DFT results

r2SCAN+rVV10 gives zinc selenide [Pnnm] a shear modulus of 28 GPa and a modulus of elasticity in tension of 73 GPa. When ZnSe (F-43m) is measured, the shear modulus is 29.1 GPa and the Young's modulus is 70.3 GPa (polycrystal, CVD material).
DFT (r2SCAN) predicts that ThVN2 [Pnma] has a magnetic moment of 0.00 Bohr magnetons per atom.
DFT (r2SCAN) gives HfInIrRu(112) [P4_2/mmc] a surface energy γ of 2.09 J/m2.
DFT (r2SCAN) gives Cr2O8Zr [Pmn2_1] a shear modulus of 16 GPa and a modulus of elasticity in tension of 40 GPa.
r2SCAN+U predicts that Ba2CoO4 [P21/c] has a maximum on-site magnetic moment of 2.94 μ_B, a volume magnetization μ0M of 0.00 T and an energy gain of the FM state over the most stable alternative spin configuration of -9 meV per magnetic atom. When it is measured, the ordered moment is 2.69 μB (monoclinic, single crystal, for Co, 5 K, single-crystal neutron diffraction).
r2SCAN+D4 gives SbTe2 [C2/m] a heat of formation of -0.05 eV/atom.
hybrid DFT (HSE06) gives silver orthovanadate [I-42m] a computed min. direct gap of 2.36 eV and a computed band-gap energy (incl. SOC) of 1.98 eV.
r2SCAN+D4 gives B20LiN20 [P-1] a shear modulus of 101 GPa and a modulus of elasticity in tension of 246 GPa.